First-principles data

monoclinic In₄Al₄N₅P₃ (Pm) | RPBE (remark: doubtful: it includes the strain energy of another functional's geometry) | formation energy: -0.33 eV per atom
tetragonal In₂AlNSb₂ (I4̄m2), -3% biaxial strain in the (001) plane | DFT-PBEsol | lattice constant a: 3.998 Å | lattice constant c: 18.82 Å | density: 5.674 g/cm³ | mean distance to the nearest neighbour: 2.428 Å | shortest distance from Al to its first shell of neighbours: 2.605 Å | longest distance from Al to its first shell of neighbours: 2.605 Å
HfNBr, nanosheet, +1% biaxial strain in its plane | DFT-PBEsol | ionization potential: 6.15 eV
rhombohedral Au₄AgPdSn₂ (R3m) | LAK (remark: doubtful: it includes the strain energy of another functional's geometry) | formation energy: 0.07 eV per atom
trigonal ScGe₂SbS₅ (P3m1) | hybrid DFT (HSE06) | calculated smallest direct gap: 1.103 eV
orthorhombic Mg₂RuO₄ (Cmce) | DFT-PBEsol | density: 4.657 g/cm³ | mean distance to the nearest neighbour: 1.934 Å | lattice constant a: 11.16 Å | lattice constant b: 5.225 Å | lattice constant c: 5.225 Å | mean distance from the Mg site to its 7 nearest neighbours: 2.371 Å
monoclinic PdMoSe₄ (P2/m), on the lattice of PtMoSe4 | r²SCAN+rVV10 | mean distance to the nearest neighbour: 2.532 Å | mean distance from the Pd site to its 6 nearest neighbours: 2.547 Å
hexagonal WMoCo₆ (P6̄m2) | MS2 | density of states within about 0.2 eV of the Fermi level: 0.572 states/eV per atom | spin polarisation near the Fermi level: 27.40 % | largest spin moment on one atom: 0.829 μB
rhombohedral BaSrTi₂O₆ (R3m) | DFT-PBEsol | calculated smallest direct gap: 2.368 eV [experiment: BaSrTi2O6 (alloy, Pm-3m): smallest direct gap 3.96 eV (film, optical transmittance)]
orthorhombic TiHf₂NbO₈ (Pmmm), +2.4% biaxial strain in the (100) plane, other dimensions held | SevenNet-0 (machine-learned potential) | energy relative to the unstrained cell: 17.30 meV/atom | mean in-plane stress, positive in tension: 8.912 GPa
hexagonal V₃P₂Se₃ (P6̄2m) | DFT-PBEsol | volume: 15.7 Å³ per atom
orthorhombic CdZnSSe (Pmm2), -0.8% biaxial strain in the (001) plane | DFT-PBE | calculated band gap: 0.87 eV [experiment: Cd0.5Zn0.5S0.5Se0.5 (wurtzite, P63mc): band gap 2.43 eV (film, 300 K, optical transmission)]
monoclinic GeZnO₂ (P2₁/m) | rVV10 | mean electron effective mass: 0.58 electron masses
tetragonal SrCaAl₂O₆ (P4/mmm), at 3 GPa | DFT-PBE | lattice constant a: 5.336 Å | lattice constant c: 3.766 Å | density: 4.299 g/cm³ | mean distance to the nearest neighbour: 2.039 Å | shortest distance from Ca to its first shell of neighbours: 2.646 Å | longest distance from Ca to its first shell of neighbours: 2.668 Å
hexagonal TiMoSe₂S₂ (P6̄m2), -3% biaxial strain in the (0001) plane | PBE+D3(BJ) | calculated band gap: 0.00 eV
CuGaW2O8 (P2), +3% biaxial strain in the (001) plane | PET-MAD-S 1.6+D3(BJ) (machine-learned potential) | volume: 11.0 Å³ per atom
orthorhombic RbYOSe (Pmm2) | DFT (r2SCAN) | mean electron effective mass: 0.41 electron masses
monoclinic ZrNb₃O₈ (Cm), on the lattice of ZrTi3O8 | DFT-PBE | mean distance to the nearest neighbour: 1.922 Å
orthorhombic HfZr₃O₈ (Pmm2), +1.6% biaxial strain in the (100) plane, other dimensions held | DFT-PBE | lowest optical phonon at the zone centre (negative if imaginary): -51.92 cm⁻¹
Li2Au3H6 (C2/m) | optB88-vdW | lowest optical phonon at the zone centre (negative if imaginary): -282.9 cm⁻¹
rhombohedral YFe₃ (R3̄m), -2.4% biaxial strain in the (0001) plane | DFT-PBE | strain normal to the (0001) plane: 1.633 %
monoclinic Sc₂Cd₃SnO₈ (Cm) | revTPSS | mean electron effective mass: 0.29 electron masses
hexagonal CoZn (P6̄m2) | DFT-PBE | density of states within about 0.2 eV of the Fermi level: 1.095 states/eV per atom | mean Fermi velocity: 2.695 10⁵ m/s | spin polarisation near the Fermi level: -62.66 % | largest spin moment on one atom: 1.403 μB
rhombohedral Na₄LiF₅ (R3̄m) | WC | mean electron effective mass: 0.62 electron masses
hexagonal TiS (P6̄m2) | DFT-PBEsol | volume: 14.3 Å³ per atom [experiment: TiS (R-3m): volume 14.86 Å³/atom (diffraction)]
cubic In (Im3̄m), started as bcc | PET-MAD-S 1.6 (machine-learned potential) | volume: 26.4 Å³ per atom [experiment: In (I4/mmm): volume 26.02 Å³/atom (diffraction)]
monoclinic SnSiGe₈C₂ (Cm), +1.6% biaxial strain in the (010) plane | r²SCAN+rVV10 | calculated band gap: 0.00 eV
rocksalt RbI, at 4.5 GPa | DFT (r2SCAN) | lattice constant a: 6.861 Å | density: 4.367 g/cm³ | mean distance to the nearest neighbour: 3.431 Å | shortest distance from Rb to its first shell of neighbours: 3.431 Å | longest distance from Rb to its first shell of neighbours: 3.431 Å | change in volume: -20.42 % [experiment: RbI (Fm-3m) at ambient pressure: a = 7.34 Å; RbI (NaCl structure, Fm-3m) at ambient pressure: density 3.564 g/cm³ (298 K, X-ray density, X-ray diffraction)]
monoclinic NaAu₇O₄ (C2/m) | SevenNet-l3i5 (machine-learned potential) | formation energy: -0.22 eV per atom
monoclinic YScGa₂N₄ (Cm) | DFT-PBE | lattice constant a: 10.52 Å | lattice constant b: 3.144 Å | lattice constant c: 5.751 Å | density: 5.774 g/cm³ | mean distance to the nearest neighbour: 2.116 Å | β of the conventional cell: 95.27 °
WMoTe₄, nanosheet | DFT-PBEsol (remark: without LO-TO splitting) | highest zone-center phonon frequency: 288 cm⁻¹
monoclinic SnPtS₄ (P2/m), +2% biaxial strain in the (001) plane | GW (G0W0@PBE) | calculated band gap: 1.63 eV